LiPN2 in I-42d / r²SCAN / bulk modulus: 145 GPa
CuBiSe2 in Fd-3m / r2SCAN+rVV10 / bulk modulus: 74 GPa
GaLi2C3 in P-3m1 / r²SCAN / bulk modulus: 80 GPa
GaK7SbP in C2/m / r²SCAN / bulk modulus: 5 GPa
BiLiKCsO3 in P2_1/m / r²SCAN / bulk modulus: 27 GPa
In4Te2S in Pnnm / r2SCAN+rVV10 / bulk modulus: 28 GPa
Au4MgY in F-43m / r²SCAN / bulk modulus: 116 GPa
Ca4Sc3N5 in P-3m1 / r²SCAN / bulk modulus: 71 GPa
BeS2 in Pa-3 / r²SCAN / bulk modulus: 93 GPa
TlKSe in Pnma / r2SCAN+rVV10 / bulk modulus: 18 GPa
SnPt4Ge3Te4 in R3 / r2SCAN+rVV10 / bulk modulus: 122 GPa
Ca2CuNiN2 in P42/mnm / r²SCAN / bulk modulus: 108 GPa
Na4CdP2 in R-3m / r2SCAN+rVV10 / bulk modulus: 27 GPa
Pb2MgWO6 in Pnma / r²SCAN / bulk modulus: 99 GPa
VFe5AlSi3 in R3m / r²SCAN / bulk modulus: 264 GPa
HgS in C2/c / r²SCAN / bulk modulus: 19 GPa [experimental value: HgS (P3221): bulk modulus = 19.4 GPa (powder, high-pressure X-ray diffraction to 20 GPa)]